Simulation summary

[r2SCAN] CoAg2Cu3 (space group P3m1): volume = 14 Å³ per atom
[SevenNet-0 (machine-learned potential)] CrN3NbTi (space group P3m1): elastic constant C44 = 66.19 GPa, Poisson's ratio (Hill average) = 0.363, longitudinal speed of sound in a polycrystal = 5.923 km/s, transverse speed of sound in a polycrystal = 2.747 km/s, elastic Debye temperature = 429.2 K
[r2SCAN] As6BiRb3Se12 (space group P-3), on the lattice of K3BiAs6Se12 (remark: doubtful): hole mass (harmonic mean over directions) = 1.506 m_e
[MACE-MPA-0 (machine-learned potential)] Ce2O6Ti (space group P-3m1): shear modulus (Hill average) = 66.26 GPa, Young's modulus (Hill average) = 178.2 GPa, elastic constant C11 = 272.1 GPa, elastic constant C12 = 143.2 GPa, elastic constant C13 = 161.3 GPa, elastic constant C33 = 240.3 GPa
[HSE06] Br2Ga (space group C2/m), at 3 GPa: onset of strong absorption (10 per μm) = 3.931 eV, reflectance at 589 nm = 13.98 %, refractive index at 589 nm = 2.194, extinction coefficient at 589 nm = 0.000, refractive index at 193 nm = 2.276, extinction coefficient at 193 nm = 1.126
[PBEsol] Cd2HgS4Sn (space group Cmmm): density of states within about 0.2 eV of the Fermi level = 0.225 states/eV per atom
[PBE+U] Eu2Ga7Li (space group P-4m2): formation energy = -0.4 eV per atom
[HSE06] Mo3S8V (space group P63/mmc): density of states within about 0.4 eV of the Fermi level = 0.245 states/eV per atom
[MACE-MPA-0 (machine-learned potential)] CuLa2OP2 (space group C2/m): volume = 20 Å³ per atom
[r²SCAN+rVV10] HfPo (space group P63/mmc) (remark: doubtful: it includes the strain energy of another functional's geometry): formation energy = 0.0 eV per atom
[HSE06+D3(BJ)] C6H20Cl2N2O10 (space group C2/c), at 3 GPa: calculated smallest direct gap = 8.013 eV
[HSE06] BiCu2NdO2Se2 (space group P4mm): magnetic moment = 0.4 μB per atom
[PBEsol] Co3GeTe4 (space group I-42m): magnetic moment = 0.1 μB per atom
[vdW-DF2] baddeleyite (O2Zr), +6.75% shear strain between [100] and [010]: electron effective mass = 2.18 electron masses
[PBEsol] Fe3Nb2Pt3 (space group Pmmm): volume = 14 Å³ per atom
[PBE0] B1 CaO, +2.4% uniaxial strain along [110]: calculated band gap = 6.0 eV; vs experiment: unstrained CaO (Fm-3m): band gap = 7.03 eV
[PBEsol] Fe3Mn (space group Pmma), +1.5% uniaxial strain along [100]: volume = 11 Å³ per atom
[r²SCAN+SOC] Al2CdO4 (space group Imma), +1.5% biaxial strain in the (001) plane: volume = 11 Å³ per atom
[PET-OMat-S (machine-learned potential)] SnGe7SeTe7 (space group Cm): shear modulus (Hill average) = 17.74 GPa, Young's modulus (Hill average) = 44.35 GPa, Poisson's ratio (Hill average) = 0.250, longitudinal speed of sound in a polycrystal = 3.028 km/s, transverse speed of sound in a polycrystal = 1.748 km/s, elastic Debye temperature = 189.0 K
[PET-OMat-S (machine-learned potential)] Cd2Pb2Se5Sn (space group I4mm) (remark: without LO-TO splitting): highest zone-center phonon = 170 cm⁻¹
[HSE06] CuLa3PbS7 (space group P63): calculated band gap = 1.8 eV
[HSE06] PbS5SeZn5 (space group P3m1), on the lattice of HgZn5S5Se: calculated band gap = 1.6 eV
[vdW-DF] Cu3NiO6 (space group Cmmm): density of states within about 0.2 eV of the Fermi level = 0.724 states/eV per atom, spin polarisation near the Fermi level = 9.61 %, largest spin moment on one atom = 0.787 μB
[HSE06] Co4NiS8V (space group R3m) (remark: doubtful): magnetic moment = 0.2 μB per atom
[PET-MAD-S 1.6+D3(BJ) (machine-learned potential)] AtCl2I (space group P-1): shear modulus (Hill average) = 6.02 GPa, Young's modulus (Hill average) = 15.22 GPa, Poisson's ratio (Hill average) = 0.264
[HSE06] CuCrO2 (space group P63/mmc), spins parallel: calculated band gap = 3.1 eV; vs experiment: CuCrO2 (R-3m): band gap = 3.2 eV
[PBEsol] ordered W0.5Mo0.5Ni (space group P4/mmm) (remark: doubtful): mean Fermi velocity = 3.537 10⁵ m/s
[HSE06] hexagonal CNa2O3, -1% biaxial strain in the (0001) plane: volume = 12 Å³ per atom; vs experiment: unstrained CNa2O3 (C2/m): volume = 11.52 Å³/atom (diffraction)
[r2SCAN] SrCa3Cu4 (space group P3m1), -2% uniaxial strain along [1-100]: density of states within about 0.2 eV of the Fermi level = 0.527 states/eV per atom, energy relative to the unstrained cell = 1.995 meV/atom, uniaxial stress, positive in tension = -1.039 GPa
[r2SCAN] BeCdSi2As4 (space group I-4) (remark: doubtful): electron effective mass = 0.26 electron masses
[PBE0] ordered In0.75Al0.25P0.5Sb0.5 (space group Amm2), +2% uniaxial strain along [100], other dimensions held (remark: doubtful: the run may have ended in a false, metastable or unconverged electronic or spin state): calculated band gap = 0.2 eV
[r2SCAN] AgO2Tl (space group R-3m), +3.6% biaxial strain in the (11-20) plane: lattice constant c = 19.90 Å, density = 8.464 g/cm³, mean distance to the nearest neighbour = 2.164 Å, shortest distance from Ag to its first shell of neighbours = 2.125 Å, longest distance from Ag to its first shell of neighbours = 2.125 Å, strain normal to the (11-20) plane = -3.584 %; vs experiment: unstrained AgO2Tl (3-layer polytype, R-3m): a = 3.568, c = 18.818 Å (powder)